Zr3Al2 (P42/mnm): calculated and measured properties

Formation energy
- calculated, PBEsol: -0.399 eV/atom
- calculated, PET-OMat-S (machine-learned potential): -0.4 eV/atom
- calculated, r²SCAN+rVV10: -0.439 eV/atom
- calculated, r2SCAN: -0.442 eV/atom
- measured: -245 kJ/mol, or -0.5079 eV/atom (formation enthalpy, tetragonal Al2Zr3 type (tP20), 298 K, solution calorimetry in liquid Al)

Resistivity at 300 K
- calculated, r2SCAN: 120 μΩ cm
- measured: 85 μΩ cm (293 K)

Density
- calculated, r²SCAN+rVV10: 5.35 g/cm³
- calculated, r2SCAN: 5.31 g/cm³
- calculated, PBEsol: 5.46 g/cm³
- measured: 5.34 g/cm³ (X-ray density)